Simulation summary

With MACE-MPA-0 (machine-learned potential), we obtain for PtCoAl4 (space group I422) an elastic stiffness coefficient c44 of 42.84 GPa and a Hill-averaged Poisson ratio of 0.327.
Calculations on B4Fe3Ni (space group No. 6) (+1.6% biaxial strain in the (010) plane) with optB88-vdW yield a net magnetic moment μ of 0.32 μ_B/atom.
With GGA-PBE, we obtain for Br3Cs2I3Sn2 (space group No. 47) an orientationally averaged effective hole mass (harmonic average) of 0.057 m_0.
With r²SCAN, we obtain for Au9HgSn2 (space group No. 5) (+1% biaxial strain in the (001) plane) (remark: doubtful) a strain energy per atom of 0.876 meV/atom.
With GGA-PBEsol, we obtain for Ag3Sn2Zn3 (space group No. 6) (+1% biaxial strain in the (010) plane) a calculated bandgap of 0.00 eV.
With EAM (force field), we obtain for Ag2Al3Co (space group No. 156) (remark: doubtful: it relaxed to a cell whose proportions differ from the given one's by over 8%) an average volume per atom of 15.8 Å3/atom.
Calculations on BFeNi (space group No. 46) (+1.2% uniaxial strain along [010]) with GGA-PBEsol yield an average volume per atom of 8.7 Å3/atom.
With GGA-PBE, we obtain for As2In5PSb2 (space group No. 160) (-3% biaxial strain in the (0001) plane) a cell parameter a of 4.336 Å, a lattice constant c of 55.85 Å, a crystallographic density Dx of 5.469 g/cc, an avg. NN distance rNN of 2.665 Å, a shortest center-to-vertex distance in the As coordination polyhedron of 2.661 Å and a distance from arsenic to the furthest atom in its first coordination sphere of 2.666 Å.
Calculations on BaSnCSe (space group R3m) (at 2 GPa) with r²SCAN (remark: doubtful) yield a density of states within about 0.2 eV of the Fermi energy of 0.194 states/eV per atom.
With HSE06@PBE, we obtain for GaInS2 (space group No. 186) (on the lattice of InGaSe2) a calculated bandgap of 1.16 eV.
In experiments on unstrained MgN2Si (Pna21), the band gap is 5.6 eV (X-ray emission and absorption). Calculations on chalcopyrite MgN2Si (space group No. 122) (+1% uniaxial strain along [001]) with HSE06@PBE yield a calculated bandgap of 4.76 eV.
With GGA-PBEsol, we obtain for AgF4Li (space group No. 14) (+4.5% uniaxial strain along [100]) a distance from silver to the furthest atom in its first coordination sphere of 1.933 Å and a mean transverse normal strain of -1.378 %.
With GGA-PBE, we obtain for CNV2 (space group No. 164) (spins alternating (10-10) planes) a net magnetic moment μ of 0.00 μ_B/atom.
Experimentally, LiO (P63/mmc) has an optical gap of 3.0 eV (powder, 295 K, UV/Vis diffuse reflectance). Calculations on LiO (space group P-62m) with GGA-PBEsol yield a calculated smallest valence-to-conduction band gap at the same k-point of 2.835 eV.
Calculations on Ge3N8Si3 (space group No. 5) (-2.4% uniaxial strain along [001]) with DFT-LDA (remark: doubtful) yield an orientationally averaged effective hole mass (harmonic average) of 1.311 m_0.
Calculations on TiPt3Si3Ge (space group Pm) (-1% uniaxial strain along [010]) with GGA-PBEsol yield a density of states within about 0.2 eV of the Fermi energy of 0.564 states/eV per atom.
With GGA-PBE, we obtain for Br2MoN2Ta (space group No. 187) (remark: doubtful: it includes the strain energy of another functional's geometry) a heat of formation of 0.04 eV per atom.
Calculations on C2NbTa (space group No. 123) with optB88-vdW yield an elastic stiffness coefficient c13 of 107.1 GPa, an elastic stiffness coefficient c33 of 734.3 GPa and an elastic stiffness coefficient c44 of 183.9 GPa.
With rSCAN, we obtain for Al3GaP4 (space group P-43m) an average volume per atom of 20.4 Å3/atom.
Calculations on As4GeRb2Zn3 (space group No. 21) (+2% biaxial strain in the (001) plane, other dimensions held) with PET-MAD-S 1.6 (machine-learned potential) yield a strain energy per atom of 4.200 meV/atom and a mean in-plane normal stress in the tension-positive convention of 1.266 GPa.
Experimentally, unstrained CSi (4-layer polytype, P63mc) has a density of 3.18 g/cm³ (ceramic, sintered, mixed 4H/6H, powder with 0.38 wt% O). Experimentally, unstrained CSi (4H, P63mc) has a = 3.08 Å (may contain about 1 at% Al, X-ray diffraction). Calculations on 4H-CSi (space group No. 186) (+1% biaxial strain in the (0001) plane) with GGA-PBE yield a cell parameter a of 3.125 Å, a lattice constant c of 10.11 Å, a crystallographic density Dx of 3.115 g/cc, an avg. NN distance rNN of 1.904 Å, a shortest center-to-vertex distance in the C coordination polyhedron of 1.901 Å and a distance from carbon to the furthest atom in its first coordination sphere of 1.910 Å.
With GGA-PBEsol, we obtain for MoN2V (space group No. 25) a density of states within about 0.2 eV of the Fermi energy of 0.460 states/eV per atom and a mean carrier speed at the Fermi energy of 3.880 10⁵ m/s.
With r²SCAN, we obtain for Cd6SeSTe4 (space group P3) (+2.4% uniaxial strain along [1-100]) an average volume per atom of 32.6 Å3/atom.
Calculations on Li2GeWO6 (space group R-3) (+1.2% biaxial strain in the (10-10) plane) with DFT-LDA yield an average volume per atom of 9.5 Å3/atom.